triclinic ClLuO₄W (space group P-1, triclinic); r2SCAN; net magnetization 0.00 μB/atom
hexagonal lithium nitride (Li₃N) (space group P6/mmm, hexagonal); PBE; bulk modulus K 56 GPa
orthorhombic CoO₆Pa₂ (space group Immm, orthorhombic); r²SCAN+U; highest magnetic moment on any atom 2.71 μ_B; J_s 0.00 T; energy gain of the FM state over the most stable alternative spin configuration -2 meV per magnetic atom
tetragonal BeO₄V₂ (space group I4₁/a, tetragonal); r²SCAN+U; E_f -2.61 eV atom⁻¹
ErNiGe2 (space group Immm); PBE; mean atomic volume 17.6 Å3/atom [expt.: volume = 17.06 Å³/atom (293 K, diffraction)]
tetragonal AgPdScSi₂ (space group I-4m2, tetragonal), treated as non-magnetic; r2SCAN; mean atomic volume 16.6 Å3/atom
orthorhombic K₂Te₃Ti (space group Cmc2₁, orthorhombic); PBE; net magnetization 0.00 μB/atom
K2MgIrO6 (space group Fm-3m); PBE; theoretical bandgap 0.00 eV